DFT results

At the PBEsol level, a substitutional gallium impurity at the silicon site (GaSi) in Ni2SiO4 spinel (25% Ga) shows a net spin moment of the cell of 15 μB and a largest spin moment on one atom of 1.514 μB.

According to r2SCAN+rVV10, orthorhombic YScInN3(0 1 0) surface (space group Imm2) (9.4 Å film) has a theoretical band gap of 1.64 eV.

At the PBE level, monoclinic Lu2LaYB16 (space group Pm) (remark: doubtful: it includes the strain energy of another functional's geometry) shows an energy of mixing from LuLaB8 and LuYB8 in the Pmc21 structure of 2.030 meV/atom.

At the PW91 level, a neutral vacancy on the chlorine sublattice (VCl) in rhombohedral LiAgCl2 (space group R-3m) (28-atom cell) shows a net spin moment of the cell of 0.928 μB and a largest spin moment on one atom of 0.176 μB.

At the r2SCAN level, Sc4InN5 (space group C2/m) shows a theoretical band gap of 1.12 eV.

At the PBE level, orthorhombic Ga3PAs2(1 0 0) surface (space group Imm2) (3.9 Å film) shows an electron affinity of 3.49 eV.

According to PBEsol, the (11-20) surface of WSiC2 (space group R3m) (6.2 Å film) has an ionization potential of 4.77 eV.

According to r2SCAN0, a substitutional mercury impurity at the gallium site (HgGa) in rhombohedral InGaZnO4 (space group R3m) (1 in 4) has a theoretical gap between filled and empty levels of 1.994 eV and a largest spin moment on one atom of 0.321 μB.

According to PBEsol, the (100) surface of Fe2Ni3 (space group C2/m) (10.7 Å film) has a surface energy of 2.73 J/m2.

At the HSE06@PBE level, a neutral Cd-on-Zn antisite in Cd3ZnS4 (space group P3m1) (32-atom cell) shows a theoretical widest gap near the Fermi level of 2.245 eV and a theoretical gap between filled and empty levels of 2.245 eV.

At the rev-vdW-DF2 level, a substitutional niobium impurity at the tungsten site (NbW) in hexagonal HfWN2 (space group P-6m2) (25% Nb) shows a density of states within about 0.4 eV of the Fermi level of 0.175 states/eV per atom.

According to rev-vdW-DF2, β-BiI (space group C2/m) has a theoretical widest gap near the Fermi level of 0.591 eV and a theoretical gap between filled and empty levels of 0.591 eV. As measured, it has a band gap of 0.09 eV (ARPES).